According to r2SCAN, the (311) L12 MnPt3 surface (space group Pm-3m, cubic) (4.7 Å thin film) has a net spin moment of 1.12 μ_B/atom.

According to r²SCAN+rVV10, CrIr3 (space group P63/mmc, hexagonal) has a formation energy of -0.20 eV/atom.

At the r²SCAN+rVV10 level, the (010) Pb4SnS5 surface (space group C2/m, monoclinic) (8.3 Å thin film) shows an E_surf of 0.39 J/m².

According to PBEsol, the (100) HfFeNiSi2 surface (space group I-4m2, tetragonal) (7.4 Å thin film) has a nearest-neighbor distance averaged over all atoms of 2.326 Å, a geometric slab thickness excluding atomic radii of 5.885 Å and a closest atom–atom distance of 2.182 Å.

According to r2SCAN, neutral Va_O (next to 4 Y) in Y6VO12 (space group R-3, rhombohedral) (supercell of 38 atoms) (remark: doubtful: the cell isn't fully relaxed) has an electronic density of states near the Fermi level (within about 0.4 eV) of 0.000 states/eV per atom, a total spin moment m_s of the cell of 0.000 μ_B and a maximum site-projected spin moment of 0.000 μ_B.

According to SevenNet-l3i5 (machine-learned potential), Zr3GaC (space group Cmcm, orthorhombic) has a bulk modulus B of 119 GPa.

According to rSCAN, Mg4ZrTi3O12 (space group P-1, triclinic) (remark: doubtful) has a conduction-band effective mass of 1.03 m_e.

According to PET-MAD-S 1.6 (machine-learned potential), PbGeSi7C (space group Pm, monoclinic) has a bulk modulus B of 83 GPa.

At the PBEsol level, the (0001) surface of CmCl3 (space group P63/m) (8.2 Å film) shows an E_surf of 0.36 J/m².

According to LDA, Co2Pd2Ni3 (space group Imm2) has an electronic density of states near the Fermi level (within about 0.2 eV) of 1.161 states/eV per atom, a near-E_F spin polarization of -74.46 % and a maximum site-projected spin moment of 1.785 μ_B.

According to LDA, Re substituting for Ag in AgBC4N4 (space group P-43m) (1 in 4) has a theoretical largest gap near E_F of 1.432 eV and a theoretical gap between the highest occupied and lowest unoccupied levels of 0.000 eV.

As measured, NiSnF6 (R-3) has a = 5.15 Å (powder, uncertain last digit). At the r2SCAN level, NiSnF6 (space group R-3, rhombohedral) shows a unit cell dimension a of 5.076 Å and a cell parameter along the c axis of 13.84 Å.

At the HSE06 level, Si_Sb in Ca3SbBr3 (space group Pm-3m, cubic) (substitution level 1/4) (remark: doubtful) shows a total spin moment m_s of the cell of 0.250 μ_B and a maximum site-projected spin moment of 0.127 μ_B.

At the r2SCAN level, Y3AuZn2Al3 (space group P-62m, hexagonal) shows a unit cell dimension a of 7.033 Å, a cell parameter along the c axis of 4.263 Å, a density of 6.141 g cm⁻³, a nearest-neighbor distance averaged over all atoms of 2.804 Å and a mean separation ⟨d⟩ between aluminum and its 12 closest neighbors of 3.043 Å.

According to PET-OMat-S (machine-learned potential), neutral H_i in Ta5Ru6Cu (space group Immm, orthorhombic) (24-atom cell, chemical potentials of the pure elements) has a formation enthalpy of 0.62 eV.

At the BLYP level, the (11-20) BaPd2Ge surface (space group P63/mmc, hexagonal) (10.9 Å thin film) (remark: doubtful) shows an electronic density of states near the Fermi level (within about 0.2 eV) of 0.651 states/eV per atom.

According to HSE06, neutral v_Cl (site 1 of 2) in LiAgPb2Cl6 (space group R3, rhombohedral) (40-atom cell, chemical potentials of the pure elements) (remark: doubtful: it includes the strain energy of another functional's geometry) has a formation enthalpy of 3.08 eV.

According to PBEsol, Si6Ge5S (space group Cm, monoclinic) (small pair separation) (remark: doubtful) has a binding energy E_b of the defect pair (negative for attraction) of -1.017 eV.

At the HISS level, neutral v_Se (site 2 of 2) in Mo4SSe2Te5 (space group P3m1, trigonal) (supercell of 36 atoms) shows a theoretical gap between the highest occupied and lowest unoccupied levels of 0.000 eV.

At the BLYP level, the (11-20) surface of RbTlS (space group P3m1) (10.7 Å film) shows a theoretical bandgap energy of 1.61 eV.

According to SevenNet-0 (machine-learned potential), Zr5Pt3 (space group P-4m2) has an atomic volume of 19.2 Å³ per atom.

At the HISS level, a (11-20)-oriented slab of MgYAu4Zn2 (thickness ≈ 9 Å) shows a vacuum work function of 4.28 eV.

According to r²SCAN+D3(BJ), the (110) Sc2InAlN4 surface (space group P4mm, tetragonal) (4.5 Å thin film) has an EA of 2.22 eV.

At the SG4 level, neutral Cd_Zn (site 4 of 4) in Mg3CdZn4S8 (space group P3m1, trigonal) (64-atom cell, chemical potentials of the pure elements) (remark: doubtful: it includes the strain energy of another functional's geometry) shows a formation enthalpy of 0.30 eV.

According to PBEsol, the (001) RhAsS surface (space group P213, cubic) (5.8 Å thin film) has an ionization potential (IP) of 5.01 eV.

According to HSE06+D3(BJ), Sn4GeS4Se6 (space group P3m1, trigonal) has a theoretical largest gap near E_F of 0.696 eV and a theoretical gap between the highest occupied and lowest unoccupied levels of 0.696 eV.

At the HSE06 level, VCu5Al2 (space group Pmmm) shows an electronic density of states near the Fermi level (within about 0.4 eV) of 0.163 states/eV per atom and a maximum site-projected spin moment of 2.349 μ_B.

According to r2SCAN, Bi_P in Ag3PSe4 (space group Pmn21, orthorhombic) (substitution level 1/4) has a ΔE_sub of 0.69 eV.

At the BEEF-vdW level, Sr4Ir4Ga2SiGe (space group I4mm, tetragonal) shows an electronic density of states near the Fermi level (within about 0.4 eV) of 0.495 states/eV per atom and an energy relative to the composition-weighted average of Sr2Ir2GaGe and Sr2Ir2GaSi in their P4mm forms of -0.739 meV/atom.

According to rSCAN, a neutral vanadium antisite on the tungsten site (next to 4 S and 2 Se) in W3VS7Se (space group Pm, monoclinic) (24-atom cell, chemical potentials of the pure elements) (remark: doubtful: it includes the strain energy of another functional's geometry) has a formation enthalpy of -0.15 eV.

According to HISS, the (110) MgFeRhPt surface (space group F-43m, cubic) (4.3 Å thin film) (remark: doubtful: it includes the strain energy of another functional's geometry) has an E_surf of 1.72 J/m².

At the r2SCAN level, Ge substituting for Si (5-fold site) in SrCuSi3 (space group I4mm) (1 in 27) shows an electronic density of states near the Fermi level (within about 0.4 eV) of 0.209 states/eV per atom.